AlZrSe [P4/nmm, #129] (with the lattice vectors of ZrGaSe) was studied in SCAN, where its density of states within about 0.2 eV of the Fermi level equals 0.470 states/eV per atom.
Within HSE06, MgPtSi [F-43m] is found to have a lowest optical phonon at the zone centre (negative if imaginary) of 196.8 cm⁻¹.
Within HSE06, TiAl5 [C2/m] (remark: doubtful: it includes the strain energy of another functional's geometry) is found to have an energy of formation of -0.15 eV per atom.
Within GLLB-SC, CdZnSSe [Pmm2, #25] is found to have a computed band gap of 1.97 eV. Experimentally, Cd0.5Zn0.5S0.5Se0.5 (wurtzite, P63mc) has a band gap of 2.43 eV (film, 300 K, optical transmission).
Sn2Cs2O3 [R-3m, #166] was studied in r²SCAN, where its lowest optical phonon at the zone centre (negative if imaginary) equals 32.23 cm⁻¹.
Within r²SCAN, Li2RbCsS2 [P4mm, #99] is found to have a hole mass (harmonic mean over directions) of 1.184 m_e.
Within HISS, InAu2Pt [P4/mmm, #123] is found to have a density of states within about 0.2 eV of the Fermi level of 0.346 states/eV per atom and a mean Fermi velocity of 9.101 10⁵ m/s.
Y2S3 (yttrium sulfide) [P-3m1, #164] was studied in PBEsol, where its volume equals 22.6 Å³ per atom. When Y2S3 (P21/m) is measured, the volume is 23.57 Å³/atom (293 K, diffraction).
OsFrF6 [R-3m, #166] (under biaxial strain of +1% in the (10-10) plane) was studied in r²SCAN, where its net moment equals 0.38 μB per atom.
Within r²SCAN, CsLuSTe [R3m] is found to have a density of 5.941 g/cm³, a mean distance to the nearest neighbour of 3.022 Å, a lattice constant a of 4.211 Å, a lattice constant c of 25.53 Å and a mean distance from the Lu site to its 6 nearest neighbours of 2.892 Å.
Within r2SCAN0, Sn4HfSe10 [P-3m1, #164] is found to have a computed band gap of 2.07 eV.
NbKSe2 [P63/mmc, #194] was studied in PBEsol (remark: without LO-TO splitting), where its top optical phonon equals 311 cm⁻¹.
HfCo2Si2 [I4/mmm, #139] (under biaxial strain of +1.5% in the (100) plane) was studied in HSE06 (remark: without LO-TO splitting), where its top optical phonon equals 505 cm⁻¹.
Within WC, BaAg2GeCl6 [R3, #146] is found to have a volume of 25.8 Å³ per atom.
Zr4PdAu [I422] was studied in PET-OMAD-S (machine-learned potential), where its volume equals 20.0 Å³ per atom.
ZnPdAuMg [F-43m, #216] was studied in PBEsol (remark: without LO-TO splitting), where its top optical phonon equals 274 cm⁻¹.